Relaxed structures from a DFT study of Ag on Zr's site in PbZrO3 (Pbam)

They can include metastable forms and reference structures, such as a clean host or a free molecule. Learned potentials proposed many of the starting structures, and made any amorphous part.

A periodic cell (1 Ag, 48 O, 16 Pb and 15 Zr atoms, charge -3), relaxed in HSE06 with forces of up to 0.10 eV/Å left:
80
Lattice="-5.9157 0 8.2202 5.9157 0 8.2202 0 11.8259 0" pbc="T T T"
Ag 0.904 4.542 1.697
O -0.111 8.924 1.793
O 0.26 2.433 1.938
Zr -1.487 7.468 2.087
O -0.147 11.625 2.341
O -0.141 6.162 2.766
Pb 1.19 1.714 3.88
Pb -1.644 4.618 3.994
Pb 1.623 7.184 3.961
O -1.336 1.668 4.117
O -1.755 7.92 4.145
O 1.312 10.047 4.127
O 1.675 4.01 4.24
Pb -1.133 10.494 4.169
O -2.866 5.879 5.612
O -0.002 5.927 5.949
O 2.945 5.941 5.918
O -0.022 11.762 5.947
Zr -1.434 7.391 6.149
Zr 1.572 10.384 6.142
O -2.916 11.768 6.062
O 3.029 11.784 6.066
Zr -1.523 1.472 6.15
Zr 4.399 1.474 6.154
Zr 1.412 4.448 6.182
Zr -4.366 10.363 6.198
O 0.144 2.843 6.439
O -2.829 3.003 6.429
O -3.22 8.663 6.398
O -0.148 8.953 6.42
O 3.1 3.014 6.532
O 2.831 8.786 6.461
O -3.951 4.955 7.984
Pb 1.815 7.473 8.132
O -1.168 1.139 8.231
O 4.729 1.127 8.206
Pb -4.712 1.532 8.247
Pb 1.206 1.53 8.166
Pb -1.832 4.337 8.249
Pb 4.123 4.334 8.175
O 1.804 4.739 8.242
O -1.766 7.122 8.193
Pb -1.138 10.273 8.155
Pb 4.752 10.285 8.239
O -4.721 10.676 8.225
O 1.202 10.654 8.226
O 4.186 7.084 8.257
Pb -4.123 7.325 8.305
O 3.198 3.083 10.005
O 2.755 8.767 10.017
O -0.157 9.013 9.994
O 0.298 2.729 10.09
O -2.58 3.087 10.06
O -3.065 8.816 10.077
Zr -1.522 1.387 10.258
Zr 4.357 1.413 10.263
Zr 1.426 4.448 10.289
O -0.017 5.872 10.339
Zr -1.389 7.399 10.297
Zr -4.385 10.336 10.304
Zr 1.5 10.35 10.282
O 2.861 0.022 10.44
O -3.069 0.087 10.379
O 2.97 5.89 10.666
O -2.954 6.09 10.654
O -0.023 11.782 10.667
Pb -2.042 4.377 11.962
Pb 1.131 1.482 12.236
O -1.333 1.774 12.332
O 1.588 4.049 12.292
O -1.407 7.754 12.345
Pb 1.801 7.413 12.432
O 1.313 9.99 12.354
Pb -1.11 10.278 12.473
O 0.038 0.014 14.05
Zr 1.43 4.432 14.312
O 0.103 5.998 14.275
Zr -1.419 7.334 14.354
O -0.232 9.06 14.598
O 0.139 2.882 14.666

A periodic cell (1 Ag, 48 O, 16 Pb and 15 Zr atoms, charge -4, net moment 1 μB), relaxed in HSE06:
80
Lattice="-5.9157 0 8.2202 5.9157 0 8.2202 0 11.8259 0" pbc="T T T"
Ag 0.735 4.603 1.644
O -0.069 8.868 1.766
O 0.286 2.382 1.984
Zr -1.47 7.454 2.109
O -0.202 11.551 2.261
O -0.14 6.236 2.982
Pb 1.226 1.745 3.931
Pb -1.568 4.602 3.97
Pb 1.655 7.241 4.031
O -1.325 1.603 4.117
O -1.809 7.975 4.143
O 1.31 10.089 4.122
O 1.615 4.017 4.204
Pb -1.141 10.521 4.169
O -2.864 5.878 5.592
O 2.908 5.965 5.843
O -0.006 5.928 5.974
O 0.002 11.769 5.986
Zr -1.444 7.385 6.144
O -2.898 11.741 6.064
O 3.093 11.716 6.055
Zr -1.528 1.467 6.156
Zr 4.383 1.505 6.158
Zr 1.441 4.446 6.194
Zr -4.36 10.348 6.206
Zr 1.585 10.386 6.15
O 0.101 2.863 6.435
O 2.944 2.86 6.398
O -2.858 2.974 6.405
O -3.217 8.662 6.41
O -0.144 8.946 6.41
O 2.818 8.759 6.452
O -3.901 4.928 7.982
Pb 1.229 1.567 8.127
O -1.185 1.14 8.228
O 4.724 1.135 8.201
Pb -1.789 4.331 8.24
Pb 4.304 4.504 8.187
O 1.713 4.739 8.237
O -1.752 7.105 8.187
Pb 1.789 7.47 8.152
Pb -1.121 10.267 8.152
O 1.232 10.638 8.225
O -4.714 10.684 8.221
Pb -4.705 1.571 8.271
O 4.166 7.045 8.258
Pb 4.767 10.327 8.305
Pb -4.123 7.263 8.364
O -2.582 3.084 10.049
O 3.173 3.068 10.019
O 2.794 8.772 10.012
O -0.11 8.971 9.953
O 0.295 2.716 10.081
O -3.018 8.856 10.07
Zr -1.513 1.389 10.249
Zr 4.352 1.435 10.257
Zr 1.441 4.432 10.271
O -0.03 5.859 10.348
Zr -1.378 7.4 10.299
Zr -4.372 10.34 10.298
Zr 1.511 10.345 10.285
O 2.864 0.017 10.439
O -3.079 0.104 10.372
O -2.988 6.125 10.627
O 2.976 5.892 10.662
O -0.031 11.756 10.654
Pb -2.095 4.394 11.927
Pb 1.128 1.486 12.229
O -1.31 1.767 12.322
O 1.528 4.051 12.294
O -1.384 7.731 12.344
O 1.331 9.977 12.35
Pb 1.807 7.417 12.42
Pb -1.11 10.324 12.528
O 0.057 0.011 14.02
Zr 1.448 4.432 14.303
O 0.085 5.983 14.346
Zr -1.42 7.348 14.352
O -0.241 9.06 14.588
O 0.107 2.914 14.685

A periodic cell (1 Ag, 48 O, 16 Pb and 15 Zr atoms, charge -1, net moment 2 μB), relaxed in HSE06:
80
Lattice="-5.9157 0 8.2202 5.9157 0 8.2202 0 11.8259 0" pbc="T T T"
O -0.156 8.969 1.821
O 0.217 2.682 1.897
Ag 1.451 4.454 2.055
Zr -1.425 7.386 2.072
O -0.075 5.936 2.304
O -0.062 11.773 2.401
Pb 1.124 1.596 3.913
Pb -1.755 4.523 3.981
O -1.343 1.78 4.115
Pb 1.759 7.284 4.072
O -1.654 7.74 4.128
O 1.312 10.019 4.12
O 1.635 4.054 4.172
Pb -1.113 10.404 4.162
O -2.918 5.872 5.772
O 2.958 5.911 5.82
O -0.008 11.808 5.866
O 0.025 5.943 6.016
O -2.915 11.774 6.04
O 3.019 11.774 6.065
Zr -1.538 1.471 6.154
Zr 4.37 1.472 6.172
Zr 1.404 4.447 6.194
Zr -1.421 7.369 6.174
Zr -4.362 10.369 6.188
Zr 1.551 10.383 6.154
O 0.133 2.859 6.44
O -2.841 3.022 6.444
O 3.104 3.054 6.441
O -3.206 8.677 6.355
O 2.764 8.743 6.423
O -0.204 9 6.399
O -1.188 1.15 8.234
O 4.711 1.17 8.231
Pb -4.741 1.6 8.246
Pb 1.156 1.55 8.197
Pb -1.846 4.35 8.227
Pb 4.14 4.36 8.226
O 1.782 4.746 8.236
O -4.131 4.826 8.169
O -1.794 7.099 8.223
O 4.149 7.076 8.224
Pb 1.798 7.489 8.21
Pb -1.159 10.289 8.191
Pb 4.74 10.274 8.235
O -4.731 10.637 8.222
O 1.177 10.649 8.229
Pb -4.158 7.369 8.276
O 2.794 8.772 10.028
O -0.161 8.983 10.032
O 0.211 2.791 10.065
O -2.719 3.089 10.071
O 3.17 3.116 10.066
O -3.124 8.76 10.072
Zr -1.538 1.416 10.283
Zr 4.335 1.444 10.275
Zr 1.389 4.462 10.289
Zr -1.406 7.405 10.284
Zr -4.383 10.342 10.288
Zr 1.522 10.348 10.291
O -3.03 0.049 10.398
O 2.894 0.028 10.425
O -0.043 5.887 10.385
O -0.024 11.81 10.647
O 2.933 5.917 10.658
O -2.975 5.981 10.679
Pb -1.914 4.405 12.219
Pb 1.115 1.458 12.296
O -1.335 1.797 12.34
O 1.597 4.092 12.322
O -1.606 7.729 12.333
O 1.31 10.014 12.343
Pb 1.829 7.402 12.432
Pb -1.127 10.314 12.452
O 0.03 0.024 14.034
O 0.06 5.981 14.262
Zr 1.413 4.439 14.351
Zr -1.432 7.355 14.371
O -0.246 9.051 14.571
O 0.134 2.871 14.651

A periodic cell (1 Ag, 48 O, 16 Pb and 15 Zr atoms, charge +1), relaxed in DD-RSH-CAM with forces of up to 0.13 eV/Å left:
80
Lattice="-5.9157 0 8.2202 5.9157 0 8.2202 0 11.8259 0" pbc="T T T"
O 0.054 0.186 1.965
O 0.346 2.959 1.981
O 0.076 5.865 1.958
O -0.178 9.01 1.957
Zr -1.406 7.275 2.067
O 1.629 4.274 3.978
O -1.265 1.69 4.085
Pb 1.128 1.823 4.054
O -1.585 7.582 4.08
O 1.218 10.268 4.108
Pb -1.842 4.243 4.23
Pb -1.174 9.975 4.206
Pb 1.877 7.464 4.303
O -2.964 5.956 5.926
O 2.951 5.966 5.932
O -3.029 0.063 6.041
O 3.119 3.099 6.003
O -3.128 8.792 6.035
Zr -1.55 1.395 6.141
O -2.748 3.138 6.125
O 0.043 5.929 6.109
O 2.736 8.757 6.139
O -0.242 9.009 6.149
O 2.964 0.022 6.151
Zr 4.351 1.47 6.215
O 0.215 2.863 6.164
Zr 1.473 4.507 6.22
Zr -1.408 7.29 6.217
Zr -4.368 10.377 6.196
Zr 1.531 10.449 6.154
O -0.028 0.03 6.315
Pb 1.062 1.697 8.149
O 4.606 1.643 8.24
O -1.39 1.723 8.195
O 1.73 4.331 8.192
O -1.702 7.461 8.219
O 4.276 7.536 8.191
Pb -1.096 10.111 8.23
O 1.287 10.138 8.2
O -4.692 10.399 8.203
Pb -1.751 4.143 8.28
O -4.195 4.518 8.254
Pb 1.854 7.683 8.272
Pb 4.772 10.036 8.313
Pb -4.769 1.481 8.526
Pb 4.196 4.27 8.574
Pb -4.118 7.365 8.585
O 0.092 2.916 10.095
O -0.161 8.951 10.138
O -0.042 11.803 10.148
O -3.045 0.115 10.212
O 3.18 3.084 10.243
O -2.827 3.238 10.212
Ag -4.361 4.499 10.242
O 3.052 5.849 10.181
O 2.823 8.735 10.178
O -3.139 8.801 10.186
Zr -1.457 1.342 10.278
Zr 4.255 1.329 10.296
Zr 1.388 4.475 10.298
O 0.001 5.914 10.271
O -3.085 6.032 10.269
Zr -1.355 7.374 10.304
Zr 1.512 10.32 10.302
Zr -4.366 10.396 10.302
O 2.918 11.771 10.284
O -1.321 1.706 12.283
O 1.667 4.319 12.318
O -1.642 7.619 12.322
O 1.207 10.185 12.309
Pb -1.796 4.173 12.389
Pb 1.109 1.536 12.64
Pb 1.852 7.463 12.582
Pb -1.136 10.203 12.568
O -0.018 0.058 14.125
O 0.178 2.871 14.304
O 0.07 5.97 14.29
Zr 1.422 4.469 14.398
Zr -1.388 7.31 14.381
O -0.234 9.055 14.379

A periodic cell (1 Ag, 48 O, 16 Pb and 15 Zr atoms, net moment 1 μB), relaxed in DD-RSH-CAM with forces of up to 0.11 eV/Å left:
80
Lattice="-5.9157 0 8.2202 5.9157 0 8.2202 0 11.8259 0" pbc="T T T"
O 0.337 2.799 1.941
O -0.17 8.951 1.872
Ag 1.469 4.441 2.066
O -0.635 5.707 2.118
O 0.01 0.03 2.293
Pb 1.115 1.643 3.907
Pb -1.791 4.386 3.894
O -1.27 1.757 4.097
O 1.583 4.17 4.054
Pb 1.874 7.398 4.097
O -1.749 7.715 4.133
O 1.299 10.083 4.111
Pb -1.062 10.339 4.286
O 2.86 5.993 5.948
O -0.019 11.779 5.91
O -3.006 5.933 5.959
Zr 1.438 4.464 6.143
O 0.008 5.921 6.063
Zr 1.595 10.46 6.141
O -2.859 11.783 6.079
O 3.032 11.821 6.081
Zr -1.504 1.5 6.151
Zr 4.397 1.519 6.152
Zr -1.413 7.301 6.157
Zr -4.321 10.456 6.166
O 3.118 3.084 6.269
O -3.232 8.701 6.305
O 2.743 8.774 6.306
O -0.25 9.012 6.292
O 0.183 2.838 6.354
O -2.813 3.03 6.413
Pb 1.796 7.56 8.039
Pb -1.111 10.235 8.118
Pb 4.836 10.245 8.078
O -1.116 1.242 8.215
O 4.705 1.414 8.233
Pb 1.194 1.674 8.163
Pb -4.748 1.761 8.226
O 1.735 4.536 8.221
O -1.769 7.254 8.213
O 4.118 7.278 8.19
O -4.691 10.436 8.206
O 1.19 10.512 8.203
Pb -1.871 4.31 8.259
Pb 4.129 4.343 8.3
O -4.217 4.497 8.281
Pb -4.089 7.523 8.258
O 2.703 8.759 10.043
O -2.419 3.068 10.144
O -3.16 8.731 10.111
O -0.179 8.953 10.087
Zr -1.487 1.31 10.248
O 0.389 2.719 10.164
O 3.265 3.15 10.196
Zr 4.344 1.377 10.263
Zr 1.38 4.521 10.266
O -0.146 5.81 10.346
Zr -1.408 7.423 10.258
Zr 4.314 7.573 10.275
Zr -4.386 10.374 10.285
Zr 1.507 10.386 10.278
O -2.99 0.009 10.365
O 2.904 0.036 10.353
O -3.147 5.941 10.504
O 2.944 5.89 10.531
O 0.02 11.773 10.622
Pb -1.868 4.266 12.066
Pb 1.136 1.657 12.198
O -1.235 1.764 12.326
O 1.581 4.153 12.334
O -1.717 7.609 12.31
O 1.332 10.032 12.348
Pb -1.069 10.305 12.504
Pb 1.805 7.527 12.591
O -0.036 11.75 14.178
O 0.014 5.919 14.325
Zr 1.423 4.463 14.369
Zr -1.428 7.293 14.374
O -0.247 8.991 14.472
O 0.192 2.831 14.567

A periodic cell (1 Ag, 48 O, 16 Pb and 15 Zr atoms, charge -1), relaxed in DD-RSH-CAM with forces of up to 0.11 eV/Å left:
80
Lattice="-5.9157 0 8.2202 5.9157 0 8.2202 0 11.8259 0" pbc="T T T"
O 0.244 2.823 2.062
Ag 1.449 4.404 2.067
O -0.156 8.988 2.219
O 0.035 0.033 2.289
O -0.228 6.081 2.464
Pb -1.579 4.58 3.627
Pb 1.549 7.321 3.631
Pb 1.092 1.595 3.88
Pb -1.037 10.308 4.009
O -1.232 1.594 4.125
O 1.61 4.274 4.078
O 1.32 10.255 4.124
O -1.829 7.629 4.182
Zr -1.531 1.509 6.138
Zr 4.4 1.494 6.132
Zr 1.37 4.47 6.107
O -0.025 5.911 6.096
Zr 1.594 10.424 6.111
Zr -1.44 7.34 6.156
Zr -4.327 10.449 6.163
O -0.065 11.705 6.173
O -2.894 11.804 6.209
O 3.01 11.824 6.186
O 0.18 2.808 6.266
O 3.135 3.098 6.264
O -3.067 5.94 6.251
O 2.826 8.79 6.342
O -0.159 8.94 6.267
O -2.875 3.006 6.403
O 2.895 5.907 6.361
O -3.148 8.776 6.355
Pb 4.168 4.488 7.843
Pb 4.778 10.373 7.84
Pb 1.813 7.538 7.937
Pb -1.101 10.38 7.852
Pb 1.224 1.789 8.105
Pb -4.107 7.554 8.051
O -1.142 1.372 8.228
O 4.661 1.434 8.244
Pb -4.74 1.847 8.165
Pb -1.932 4.325 8.223
O 1.58 4.308 8.216
O -1.743 7.351 8.238
O 4.182 7.378 8.236
O -4.68 10.278 8.238
O 1.255 10.323 8.231
O -4.277 4.282 8.311
Zr -1.451 1.332 10.242
Zr 4.334 1.445 10.235
O 0.383 2.668 10.236
O -2.411 3.064 10.212
Zr 1.413 4.502 10.241
Zr 4.401 7.497 10.227
Zr -4.368 10.397 10.241
Zr 1.556 10.403 10.223
O 2.945 0.023 10.348
O -0.168 5.764 10.311
Zr -1.422 7.385 10.252
O -3.211 8.668 10.264
O 2.684 8.727 10.329
O 3.188 3.107 10.354
O -3.11 5.871 10.417
O -0.182 8.93 10.37
O -2.918 11.786 10.369
O 2.894 5.895 10.515
O 0.017 11.716 10.605
Pb -1.826 4.334 11.997
Pb 1.202 1.731 12.15
Pb -1.051 10.229 12.165
O 1.424 4.19 12.348
O -1.68 7.416 12.319
Pb 1.802 7.664 12.251
O -1.191 1.69 12.35
O 1.346 10.099 12.375
Zr 1.419 4.496 14.316
Zr -1.447 7.363 14.303
O -0.073 11.716 14.419
O -0.132 5.805 14.509
O -0.176 8.933 14.469
O 0.14 2.851 14.61

A periodic cell (1 Ag, 48 O, 16 Pb and 15 Zr atoms, charge -2, net moment 1 μB), relaxed in DD-RSH-CAM:
80
Lattice="-5.9157 0 8.2202 5.9157 0 8.2202 0 11.8259 0" pbc="T T T"
O 0.226 2.674 1.915
O -0.203 9.027 1.887
Ag 1.369 4.468 1.992
O -0.024 11.789 2.336
O -0.143 6.16 2.629
Pb 1.101 1.687 3.884
Pb -1.685 4.636 3.92
Pb 1.59 7.205 3.856
O -1.285 1.683 4.108
O 1.285 10.081 4.117
Pb -1.073 10.459 4.118
O 1.66 4.088 4.181
O -1.77 7.832 4.164
O -2.932 5.883 5.744
O -0.023 5.906 5.966
O 2.924 5.936 6.005
O -0.041 11.743 5.957
Zr -1.521 1.473 6.144
Zr 4.396 1.451 6.144
Zr 1.574 10.402 6.13
O -2.91 11.79 6.084
O 2.995 11.814 6.075
Zr 1.414 4.469 6.165
Zr -1.424 7.363 6.162
Zr -4.341 10.419 6.19
O 0.182 2.82 6.377
O -2.81 3.008 6.412
O 3.128 3.036 6.441
O -3.23 8.676 6.365
O 2.83 8.814 6.441
O -0.162 8.942 6.398
O -4.098 4.708 8.119
Pb 1.845 7.557 8.109
Pb 4.79 10.233 8.136
Pb -1.086 10.261 8.131
O -1.146 1.223 8.221
O 4.723 1.261 8.219
Pb 1.178 1.607 8.165
Pb -4.783 1.657 8.22
Pb -1.874 4.287 8.228
Pb 4.073 4.289 8.165
O 1.754 4.612 8.239
O -1.804 7.156 8.204
O 4.188 7.192 8.249
Pb -4.108 7.427 8.244
O -4.703 10.518 8.225
O 1.202 10.571 8.218
O -0.2 8.987 10.04
O -2.484 3.064 10.127
O 3.199 3.099 10.081
O -3.186 8.705 10.115
O 2.713 8.749 10.052
O 0.34 2.725 10.153
Zr -1.498 1.325 10.258
Zr 4.345 1.434 10.258
Zr 1.403 4.491 10.283
O -0.082 5.846 10.336
Zr -1.408 7.394 10.289
Zr 4.417 7.48 10.29
Zr -4.379 10.361 10.287
Zr 1.518 10.374 10.279
O -2.996 0.009 10.361
O 2.929 -0.001 10.393
O 2.946 5.892 10.641
O -3.005 5.978 10.621
O 0.03 11.794 10.593
Pb -1.943 4.322 12.026
Pb 1.126 1.634 12.187
O -1.268 1.741 12.335
O 1.557 4.075 12.306
O -1.502 7.68 12.328
O 1.31 10.026 12.354
Pb 1.82 7.485 12.483
Pb -1.066 10.206 12.499
O -0.019 11.767 14.17
Zr 1.425 4.451 14.332
O 0.055 5.947 14.306
Zr -1.438 7.295 14.346
O -0.233 9.014 14.526
O 0.172 2.841 14.617

A periodic cell (1 Ag, 48 O, 16 Pb and 15 Zr atoms, charge -3), relaxed in DD-RSH-CAM:
80
Lattice="-5.9157 0 8.2202 5.9157 0 8.2202 0 11.8259 0" pbc="T T T"
Ag 0.944 4.548 1.703
O -0.147 8.955 1.832
O 0.224 2.45 1.956
O -0.128 11.63 2.292
O -0.138 6.198 2.723
Pb 1.161 1.787 3.882
Pb 1.614 7.187 3.852
Pb -1.696 4.636 3.976
O -1.312 1.614 4.125
O -1.754 7.896 4.149
O 1.281 10.098 4.128
Pb -1.09 10.488 4.143
O 1.686 4.038 4.261
O -2.866 5.891 5.603
O -0.013 5.917 5.979
O 2.941 5.943 6.002
O -0.045 11.733 6.016
Zr -1.416 7.383 6.149
Zr 1.582 10.404 6.138
O -2.916 11.78 6.095
O 3.008 11.806 6.084
Zr -1.527 1.465 6.158
Zr 4.399 1.453 6.153
Zr 1.412 4.472 6.191
Zr -4.354 10.397 6.199
O 0.17 2.828 6.411
O -2.804 3.015 6.427
O -3.237 8.655 6.351
O 2.833 8.807 6.431
O -0.151 8.944 6.404
O 3.118 3.007 6.529
O -3.943 4.969 7.959
Pb 1.858 7.545 8.096
Pb -1.087 10.259 8.129
O -1.169 1.215 8.239
O 4.731 1.192 8.215
Pb 1.168 1.593 8.175
Pb -1.864 4.284 8.247
Pb 4.067 4.26 8.19
O -1.783 7.179 8.193
O 4.196 7.186 8.243
Pb 4.793 10.236 8.228
O -4.708 10.589 8.226
O 1.212 10.563 8.223
Pb -4.779 1.541 8.251
O 1.777 4.644 8.256
Pb -4.102 7.357 8.266
O 3.18 3.046 10.022
O -0.192 9.036 10.037
O 0.3 2.749 10.143
O -2.584 3.051 10.091
O -3.137 8.745 10.141
O 2.726 8.756 10.052
Zr -1.534 1.344 10.264
Zr 4.349 1.395 10.274
Zr 1.409 4.481 10.292
O -0.013 5.894 10.332
Zr -1.378 7.407 10.295
Zr 4.417 7.479 10.3
Zr -4.385 10.337 10.302
Zr 1.502 10.364 10.283
O -3.043 0.036 10.353
O 2.9 11.803 10.424
O 2.99 5.869 10.636
O 0.017 11.817 10.591
O -2.913 6.066 10.661
Pb -2.046 4.361 11.936
Pb 1.102 1.556 12.186
O -1.294 1.718 12.334
O 1.631 4.065 12.29
O -1.415 7.739 12.346
O 1.294 10.027 12.357
Pb 1.827 7.485 12.472
Pb -1.084 10.191 12.508
O 0.023 11.813 14.136
Zr 1.431 4.437 14.308
O 0.1 5.985 14.279
Zr -1.416 7.305 14.346
O 0.167 2.873 14.645
O -0.231 9.043 14.555

A periodic cell (1 Ag, 48 O, 16 Pb and 15 Zr atoms, charge -4, net moment 1 μB), relaxed in DD-RSH-CAM:
80
Lattice="-5.9157 0 8.2202 5.9157 0 8.2202 0 11.8259 0" pbc="T T T"
Ag 0.843 4.529 1.637
O -0.06 8.876 1.886
O 0.23 2.377 2.138
Zr -1.473 7.501 2.098
O -0.211 11.515 2.148
O -0.165 6.176 2.849
Pb 1.643 7.212 3.869
Pb -1.554 4.686 4.022
O -1.387 1.362 4.135
Pb 1.218 1.841 4.098
O -1.826 7.874 4.136
O 1.304 10.195 4.123
Pb -1.102 10.579 4.146
O 1.664 4.061 4.216
O -2.885 5.869 5.564
O -0.075 5.855 5.913
O 2.862 5.986 5.952
O 0.149 2.757 6.143
Zr -1.425 7.373 6.145
Zr 1.632 10.428 6.133
O -0.08 11.641 6.114
O 3.057 11.792 6.086
Zr -1.549 1.487 6.18
Zr 4.415 1.528 6.17
Zr 1.482 4.509 6.189
Zr -4.363 10.403 6.235
O -2.883 11.723 6.183
O -3.253 8.616 6.33
O 3.023 2.93 6.393
O -2.853 2.993 6.369
O 2.854 8.8 6.418
O -0.127 8.879 6.382
O -3.891 4.968 7.942
Pb -1.021 10.357 8.015
Pb 1.838 7.703 8.148
O 4.755 1.183 8.231
O -1.173 1.329 8.227
Pb 1.269 1.859 8.175
O 1.316 4.256 8.228
O -1.782 7.136 8.175
O 1.278 10.419 8.202
O -4.692 10.544 8.241
Pb -1.812 4.323 8.251
Pb 4.25 4.572 8.317
O 4.249 7.131 8.252
Pb -4.102 7.303 8.303
Pb -4.766 1.667 8.384
Pb 4.808 10.446 8.423
O 3.127 3.017 10.03
O 2.795 8.775 10.018
O -0.082 8.927 10.016
O -2.563 3.079 10.086
O -3.071 8.78 10.143
O -3.054 0.076 10.309
Zr -1.509 1.357 10.254
Zr 4.327 1.438 10.299
O 0.3 2.681 10.251
Zr 1.418 4.49 10.286
O -0.062 5.844 10.314
Zr -1.368 7.429 10.294
Zr -4.334 10.34 10.306
Zr 1.488 10.373 10.288
O 2.9 11.794 10.331
O 3.026 5.789 10.457
O -0.023 11.744 10.545
O -2.971 6.075 10.608
Pb -2.062 4.4 11.888
Pb 1.115 1.644 12.16
O -1.284 1.676 12.34
O 1.514 4.063 12.283
O -1.453 7.666 12.332
O 1.36 10.038 12.352
Pb 1.79 7.568 12.54
Pb -1.062 10.296 12.6
O 0.009 11.76 14.133
Zr 1.435 4.447 14.295
Zr -1.409 7.357 14.346
O 0.053 5.954 14.354
O -0.19 8.999 14.445
O 0.14 2.89 14.642

A periodic cell (1 Ag, 48 O, 16 Pb and 15 Zr atoms, charge -1, net moment 2 μB), relaxed in DD-RSH-CAM:
80
Lattice="-5.9157 0 8.2202 5.9157 0 8.2202 0 11.8259 0" pbc="T T T"
O 0.221 2.704 1.929
O -0.185 8.983 1.86
Ag 1.44 4.476 2.056
Zr -1.422 7.364 2.075
O -0.062 5.954 2.263
O -0.048 11.784 2.343
Pb 1.098 1.669 3.905
Pb -1.825 4.457 3.958
Pb 1.832 7.334 4.041
O -1.311 1.745 4.114
O -1.666 7.713 4.13
O 1.286 10.056 4.12
O 1.637 4.076 4.169
Pb -1.071 10.348 4.165
O -2.947 5.9 5.822
O 2.941 5.924 5.869
O -0.04 11.776 5.943
O 0.01 5.919 6.057
O -2.934 11.802 6.062
O 2.999 11.797 6.074
Zr -1.539 1.455 6.152
Zr 4.364 1.453 6.167
Zr 1.402 4.468 6.191
Zr -1.409 7.334 6.171
Zr -4.357 10.404 6.188
Zr 1.559 10.411 6.154
O -3.207 8.699 6.317
O 0.168 2.841 6.402
O -2.806 3.042 6.408
O 3.132 3.065 6.403
O 2.763 8.763 6.388
O -0.216 8.988 6.363
O -1.202 1.275 8.237
O 4.701 1.303 8.228
Pb 1.114 1.635 8.206
Pb -4.787 1.684 8.245
Pb -1.89 4.269 8.234
Pb 4.1 4.27 8.234
O 1.77 4.62 8.242
O -4.148 4.705 8.167
O -1.787 7.195 8.228
O 4.161 7.201 8.222
Pb 1.838 7.583 8.196
Pb -1.111 10.227 8.165
Pb 4.782 10.184 8.232
O -4.72 10.524 8.223
O 1.198 10.523 8.227
Pb -4.106 7.443 8.274
O 0.222 2.805 10.12
O -2.713 3.078 10.129
O 3.181 3.102 10.117
O -3.163 8.737 10.108
O 2.767 8.759 10.07
O -0.188 8.995 10.071
Zr -1.54 1.381 10.281
Zr 4.33 1.406 10.278
Zr 1.381 4.49 10.287
Zr -1.393 7.391 10.284
Zr -4.381 10.368 10.289
Zr 1.523 10.368 10.295
O -3.009 0.027 10.383
O 2.906 0.01 10.404
O -0.042 5.895 10.386
O -0.003 0.004 10.589
O 2.956 5.891 10.61
O -2.961 5.976 10.655
Pb -1.943 4.347 12.193
Pb 1.07 1.532 12.292
O -1.314 1.775 12.337
O 1.636 4.11 12.32
O -1.638 7.719 12.333
O 1.295 10.034 12.346
Pb 1.87 7.469 12.454
Pb -1.09 10.255 12.477
O 0.006 0.003 14.086
O 0.034 5.952 14.264
Zr 1.41 4.465 14.351
Zr -1.431 7.321 14.373
O -0.252 9.032 14.529
O 0.17 2.85 14.592

A periodic cell (48 O, 16 Pb and 16 Zr atoms), relaxed in DD-RSH-CAM with forces of up to 0.14 eV/Å left:
80
Lattice="-5.9157 0 8.2202 5.9157 0 8.2202 0 11.8259 0" pbc="T T T"
Zr 1.369 4.508 2.049
Zr -1.435 7.362 2.039
O 0.192 2.8 2.134
O -0.068 5.877 2.159
O -0.165 8.941 2.205
O -0.023 11.773 2.291
Pb -1.87 4.343 3.847
Pb 1.106 1.68 3.935
Pb 1.8 7.625 3.93
Pb -1.101 10.255 3.871
O 1.64 4.241 4.137
O -1.257 1.599 4.158
O -1.753 7.491 4.155
O 1.305 10.172 4.152
Zr 1.372 4.494 6.138
Zr -4.356 10.42 6.143
Zr -1.546 1.443 6.158
Zr 4.366 1.458 6.151
O -0.051 5.883 6.218
Zr -1.433 7.334 6.152
Zr 1.554 10.427 6.151
O -2.935 11.806 6.249
O 2.985 11.804 6.246
O 0.187 2.806 6.274
O -2.814 3.047 6.309
O 3.112 3.049 6.311
O 2.76 8.737 6.288
O -3.149 8.753 6.298
O -0.178 8.941 6.293
O -0.038 11.756 6.33
O -3.008 5.896 6.367
O 2.941 5.859 6.356
Pb 4.085 4.432 7.894
Pb -1.131 10.248 7.926
Pb 4.805 10.334 7.93
Pb -1.885 4.297 8.018
Pb -4.104 7.601 8.03
Pb 1.8 7.628 8.05
Pb -4.793 1.727 8.08
Pb 1.147 1.765 8.088
O 4.659 1.49 8.269
O -1.254 1.593 8.265
O -4.282 4.267 8.268
O 1.609 4.261 8.256
O 4.176 7.434 8.264
O -1.723 7.478 8.266
O -4.639 10.226 8.258
O 1.288 10.18 8.257
Zr -1.554 1.434 10.264
Zr 4.361 1.438 10.263
Zr 1.382 4.512 10.252
Zr -1.436 7.358 10.261
Zr -4.367 10.414 10.251
Zr 1.548 10.41 10.254
O 0.2 2.805 10.358
O 3.096 3.029 10.421
O -2.774 3.073 10.358
O -0.071 5.876 10.374
O -3.16 8.742 10.371
O 2.74 8.723 10.364
O -0.178 8.955 10.408
O -2.947 11.812 10.365
O 2.967 11.806 10.378
O -2.987 5.884 10.475
O 2.932 5.869 10.485
O -0.014 11.787 10.498
Pb 1.14 1.685 12.119
Pb -1.86 4.352 12.052
Pb 1.807 7.607 12.145
Pb -1.106 10.256 12.079
O -1.26 1.624 12.369
O 1.62 4.263 12.371
O -1.731 7.497 12.373
O 1.305 10.17 12.365
Zr 1.381 4.5 14.366
Zr -1.436 7.373 14.37
O 0.155 2.831 14.538
O -0.091 5.852 14.499
O -0.168 8.948 14.522
O -0.037 11.762 14.537
